| Crystal | Space group | Method | Result | measured |
|---|---|---|---|---|
| SrCu2SiSe4 | #40 | HSE06 | calculated energy gap 2.49 eV | - |
| Sr2CrSbO6 | #12 | r²SCAN+U | site magnetic moment (max.) 2.43 μB; magnetic polarization J 0.00 T; lowest energy among non-FM spin configurations, referenced to FM -1 meV per magnetic atom | Sr2CrSbO6 (P-1): ordered moment = 2.368 μB (for Cr, 2 K, neutron powder diffraction) |
| Mn3B4 | #71 | r²SCAN | E_f -0.39 eV atom⁻¹ | formation enthalpy = -236.4 kJ/mol (orthorhombic, 298 K) |
| Pu3Si | #221 | r²SCAN | site magnetic moment (max.) 5.39 μB; magnetic polarization J 2.15 T; absolute spin polarisation at the Fermi level 73 %; lowest energy among non-FM spin configurations, referenced to FM 77 meV per magnetic atom | - |
| LaRhN | #131 | r²SCAN | total magnetic moment per atom 0.00 μB per atom | - |
| thortveitite-type Mg2As2O7 | #12 | r²SCAN+U | crystal density 3.97 g/cm^3; decomposition energy ΔE_d (compound minus competing phases) -3 meV/atom | density = 3.982 g/cm³ (thortveitite type, directly measured density) |
| Gd3Al2 | #136 | r²SCAN | site magnetic moment (max.) 7.75 μB; magnetic polarization J 2.17 T; absolute spin polarisation at the Fermi level 29 % | Gd3Al2 (phase not stated): saturation moment per atom = 4.29 μB (polycrystal) |
| Co2CrTaO6 | #146 | r²SCAN+U | atomic volume 10.5 Å3/atom | - |
| Mg(BrO3)2 | P21 | HSE06 | calculated minimum vertical gap between the valence and conduction bands 6.02 eV | - |
| TmNi4B | P6/mmm | GGA-PBE | K_0 164 GPa | - |
| VBO4 | #82 | r²SCAN+rVV10 | E_f -2.50 eV atom⁻¹ | - |
| BaAl2S4 | #66 | GGA-PBE | crystal density 2.89 g/cm^3; decomposition energy ΔE_d (compound minus competing phases) -61 meV/atom; E_coh 4.51 eV atom⁻¹ | - |